First-principles data

We ran HSE on Na2MnN2 (I-4) and found that its calculated smallest direct gap is 0.73 eV.
When tetragonal AlCa₂SbN₄ (I4̄) is calculated with HSE, the calculated smallest direct gap is 3.40 eV.
When trigonal ZnLuON (P3m1) is calculated with HSE, the calculated smallest direct gap is 3.15 eV.
In experiments on RbCuZrS3 (Cmcm), the band gap is 1.44 eV (diffuse reflectance). When monoclinic rubidium copper zirconium sulfide RbCuZrS₃ (P2₁/m) is calculated with HSE, the calculated smallest direct gap is 1.35 eV.
Measurements on CoF3 (R-3c) find a density of 3.89 g/cm³ (293 K). When tetragonal cobalt fluoride CoF₃ (I4/mcm) is calculated with HSE, the calculated smallest direct gap is 4.08 eV and the crystallographic density Dx is 3.49 g/cm^3.
When LiCuThSe3 (Cmcm) is calculated with HSE, the calculated smallest direct gap is 2.19 eV, the crystallographic density Dx is 6.20 g/cm^3 and the signed distance to the hull of all other phases (positive above) is 32 meV atom⁻¹.
When orthorhombic potassium copper palladium oxide KCuPdO₂ (Imma) is calculated with HSE, the calculated smallest direct gap is 3.22 eV.
When orthorhombic sodium iron fluoride NaFeF₃ (Cmcm) is calculated with r²SCAN+U, the calculated smallest direct gap is 3.40 eV.
When KB2H7 (Pmn21) is calculated with GGA-PBE, the calculated smallest direct gap is 6.26 eV.
We ran HSE on monoclinic K₂GeO₂S (C2/m) and found that its calculated smallest direct gap is 4.29 eV.
When Rb3LuBr6 (R3) is calculated with r²SCAN0, the calculated smallest direct gap is 6.71 eV, the crystallographic density Dx is 3.73 g/cm^3 and the signed distance to the hull of all other phases (positive above) is -7 meV atom⁻¹.
When orthorhombic K₃AuSn₄ intermetallic (Pmmn) is calculated with HSE, the calculated smallest direct gap is 0.89 eV.
When Ga2S3 (Cc) is measured, the band gap is 3.2 eV. When monoclinic Ga₂S₃ is calculated with r²SCAN, the calculated smallest direct gap is 2.33 eV.
We ran GGA-PBE on RbLi2YF6 (P4/n) and found that its calculated smallest direct gap is 6.25 eV.
We ran GGA-PBE on hexagonal SiP₂O₇ (P6₃/m) and found that its calculated smallest direct gap is 5.76 eV.
In the lab, ScCuO2 (R-3m) shows an optical gap of 3.88 eV (3-layer polytype, powder, UV-vis absorption spectra). We ran HSE on rhombohedral ScCuO₂ and found that its calculated smallest direct gap is 3.64 eV.
We ran HSE on rhombohedral thulium aluminum sulfide Tm₃AlS₆ (R3̄) (remark: 4f levels left out) and found that its calculated smallest direct gap is 3.62 eV.
When orthorhombic zinc manganese oxide Zn₂MnO₃ (Cmc2₁) is calculated with HSE, the calculated smallest direct gap is 1.99 eV.
When TaCaO2N (perovskite, Pnma) is measured, the band gap is 2.4 eV. When orthorhombic TaCaO₂N (Pna2₁) is calculated with HSE, the calculated smallest direct gap is 2.66 eV.
We ran HSE on trigonal HfBaNa₂Si₂O₈ (P3̄) and found that its calculated smallest direct gap is 6.06 eV, its crystallographic density Dx is 4.96 g/cm^3 and its signed distance to the hull of all other phases (positive above) is 8 meV atom⁻¹.
When tetragonal Mn₄Ba₂As₂Te₃ (I4/mmm) is calculated with HSE, the calculated smallest direct gap is 1.45 eV.
When Na5ScO4 (Pmmn) is calculated with HSE, the calculated smallest direct gap is 4.19 eV.
When MgFe(OH)4 (P-3m1) is calculated with r²SCAN+rVV10, the calculated smallest direct gap is 1.08 eV.
When monoclinic barium phosphide Ba₃P₁₄ (C2) is calculated with HSE, the calculated smallest direct gap is 2.13 eV.